At the r2SCAN+D3(BJ)-ATM level, In8As7Sb in P-4m2, no. 115 shows a cell volume per atom of 29 Å³/atom.
At the GGA-PBEsol level, WMoAuAl5 in Pmm2, no. 25 shows a cell volume per atom of 15 Å³/atom.
According to r²SCAN, CaPb3 in Pm-3m has a cell volume per atom of 30 Å³/atom. In experiments on it, the volume is 29.25 Å³/atom (diffraction).
According to r²SCAN, Sr2YFeO6 in Fm-3m has a cell volume per atom of 13 Å³/atom.
At the r2SCAN+rVV10 level, HfZr4Se5Te5 in P3m1, no. 156 ([1-100] axis strained uniaxially by -1.5%) shows a cell volume per atom of 28 Å³/atom.
At the r²SCAN level, GeTeF6 in R-3 shows a cell volume per atom of 20 Å³/atom.
At the PET-OMAD-S (machine-learned potential) level, W7Co6 in R-3m, no. 166 (biaxially strained by -1.2% in the (10-10) plane) shows a cell volume per atom of 13 Å³/atom.
At the GGA-PBEsol level, Ti3RuCoCu in I4/mmm, no. 139 (biaxially strained by -0.75% in the (001) plane) shows a cell volume per atom of 14 Å³/atom.
At the rev-vdW-DF2 level, LuCl3 in P6_3/m, no. 176 shows a cell volume per atom of 23 Å³/atom.
At the GGA-PBEsol level, Ag8In3Au in R3m shows a cell volume per atom of 19 Å³/atom.
At the HSE level, Cu2HgSiS2TeSe in P1, no. 1 (biaxially strained by -3% in the (001) plane) shows a cell volume per atom of 22 Å³/atom.
According to MEAM (force field), CoPd in R-3m, no. 166 has a cell volume per atom of 13 Å³/atom.
At the rVV10 level, AlVCl4I2 in C2/m, no. 12 shows a cell volume per atom of 29 Å³/atom.
At the revTPSS level, RbKCdO2 in I4mm, no. 107 shows a cell volume per atom of 24 Å³/atom.
At the r²SCAN level, FeIn12 in Im-3 shows a cell volume per atom of 25 Å³/atom.
According to EAM (force field), FeCo3Pt4Ni6 in Pm has a cell volume per atom of 12 Å³/atom.
According to SCAN+rVV10, TlLiZnS2 in I-4m2, no. 119 has a cell volume per atom of 20 Å³/atom.
At the r²SCAN level, HfZrNbN2 in R3m, no. 160 shows a cell volume per atom of 13 Å³/atom.
At the LDA level, Ta3CrAl2C2 in P3m1, no. 156 (biaxially strained by +1% in the (0001) plane) shows a cell volume per atom of 13 Å³/atom.
At the HSE12s level, Cd6Au in R-3 shows a cell volume per atom of 21 Å³/atom.
According to SOGGA11, Si7Ge2Sn5 in R3m (at 2 GPa) has a cell volume per atom of 25 Å³/atom.
At the GGA-PBEsol level, Na3TaS4 in I-42m, no. 121 shows a cell volume per atom of 28 Å³/atom.
According to r2SCAN+D3(BJ), SnGe2SSe5 in Cm, no. 8 (biaxially strained by +0.8% in the (001) plane) has a cell volume per atom of 24 Å³/atom.
At the r2SCAN+rVV10 level, ScFe2CoC in P4/mmm, no. 123 shows a cell volume per atom of 12 Å³/atom.
At the rev-vdW-DF2 level, La2GeCl2 in R-3m, no. 166 (biaxially strained by +2.4% in the (0001) plane) shows a cell volume per atom of 31 Å³/atom.
At the HSE level, antiperovskite Sc3InN in Pm-3m, no. 221 shows a cell volume per atom of 18 Å³/atom. As measured, it has a volume of 17.60 Å³/atom (diffraction).
At the r2SCAN-L level, Mn3Cu2IrSi6 in C2/m shows a cell volume per atom of 12 Å³/atom.
According to PET-OMAD-S (machine-learned potential), Pb2ZnHgTe4 in P2/m, no. 10 (under 6 GPa) has a cell volume per atom of 26 Å³/atom.
At the r²SCAN level, Os4IrCoSi2 in P-4m2 shows a cell volume per atom of 13 Å³/atom.
According to LDA, InAlTe2 in R-3m, no. 166 has a cell volume per atom of 27 Å³/atom.
At the rev-vdW-DF2 level, Zr4N4AtI3 in Fmm2, no. 42 shows a cell volume per atom of 25 Å³/atom.
At the OFR2 level, Al2Cr2C3 in C2/m, no. 12 shows a cell volume per atom of 10 Å³/atom.